MgZn3Se4 (space group P-43m, cubic) (temperature: 300) was studied in GGA-PBEsol, where its PBEsol phonon thermal conductivity in the c direction at 300 K from the Boltzmann transport equation equals 11.79 W/mK.
Li2CaSiO4 (space group I-42m) (temperature: 300) was studied in GGA-PBEsol, where its PBEsol phonon thermal conductivity in the c direction at 300 K from the Boltzmann transport equation equals 4.99 W/mK.
Within GGA-PBEsol, Zn5SeS4 (space group I-4m2, tetragonal) (temperature: 300) is found to have a PBEsol phonon thermal conductivity in the c direction at 300 K from the Boltzmann transport equation of 15.35 W/mK.
Within GGA-PBEsol, chalcopyrite copper gallium telluride (space group I-42d, tetragonal) (temperature: 300) is found to have a PBEsol phonon thermal conductivity in the c direction at 300 K from the Boltzmann transport equation of 12.79 W/mK. As measured, it has a thermal conductivity of 6.7 W/(m K) (300 K, less the electrons' part, lattice part).
zinc oxide (ZnO) (temperature: 300) was studied in GGA-PBEsol, where its PBEsol phonon thermal conductivity in the c direction at 300 K from the Boltzmann transport equation equals 50.10 W/mK. In experiments on it, the thermal conductivity is 54 W/(m K) (single crystal, along c, 300 K).
Within GGA-PBEsol, LaGaTe2 (space group P21/m) (temperature: 300) is found to have a PBEsol phonon thermal conductivity in the c direction at 300 K from the Boltzmann transport equation of 1.54 W/mK.
LaPdBi (space group F-43m, cubic) (temperature: 300) was studied in GGA-PBEsol, where its PBEsol phonon thermal conductivity in the c direction at 300 K from the Boltzmann transport equation equals 3.52 W/mK.
HgBeTe2 (space group I-42d, tetragonal) (temperature: 300) was studied in GGA-PBEsol, where its PBEsol phonon thermal conductivity in the c direction at 300 K from the Boltzmann transport equation equals 2.02 W/mK.
Within GGA-PBEsol, BiTaO4 (space group Pnna) (temperature: 300) is found to have a PBEsol phonon thermal conductivity in the c direction at 300 K from the Boltzmann transport equation of 2.65 W/mK.
Within GGA-PBEsol, Ca4Ti3SnSi4O20 (space group P-1, triclinic) (temperature: 300) is found to have a PBEsol phonon thermal conductivity in the c direction at 300 K from the Boltzmann transport equation of 2.13 W/mK.
CaGa10O16 (space group R3m, rhombohedral) (temperature: 300, grain: 20) was studied in GGA-PBEsol, where its PBEsol phonon thermal conductivity in the c direction at 300 K from the Boltzmann transport equation equals 5.70 W/mK.
margarosanite (Ca2PbSi3O9) (temperature: 300) was studied in GGA-PBEsol, where its PBEsol phonon thermal conductivity in the c direction at 300 K from the Boltzmann transport equation equals 1.50 W/mK.
Within GGA-PBEsol, Sr3Al3Ge2SbO14 (space group P321, trigonal) (temperature: 300) is found to have a PBEsol phonon thermal conductivity in the c direction at 300 K from the Boltzmann transport equation of 2.53 W/mK.
Ga2Ge2S5 (space group Pna2_1, orthorhombic) (temperature: 300) was studied in GGA-PBEsol, where its PBEsol phonon thermal conductivity in the c direction at 300 K from the Boltzmann transport equation equals 1.40 W/mK.
Within GGA-PBEsol, mullite-type Bi2Al4O9 (temperature: 300) is found to have a PBEsol phonon thermal conductivity in the c direction at 300 K from the Boltzmann transport equation of 6.66 W/mK.
barium tetratitanate (BaTi4O9) (space group Pmmn, orthorhombic) (temperature: 300) was studied in GGA-PBEsol, where its PBEsol phonon thermal conductivity in the c direction at 300 K from the Boltzmann transport equation equals 1.59 W/mK. When BaTi4O9 (Pmmn) is measured, the thermal conductivity is 0.02 W/(cm K), or 2 W/(m K) (ceramic, 298 K).